Simulation summary

Within DFT (PBEsol), B1 lutetium monosulfide is found to have an average volume per atom of 18.7 Å³ per atom. When it is measured, the volume is 18.85 Å³/atom (diffraction).

AgMo₅ (P2/m) (+2% uniaxial strain along [001]) was studied in DFT (PBE), where its average volume per atom equals 16.2 Å³ per atom.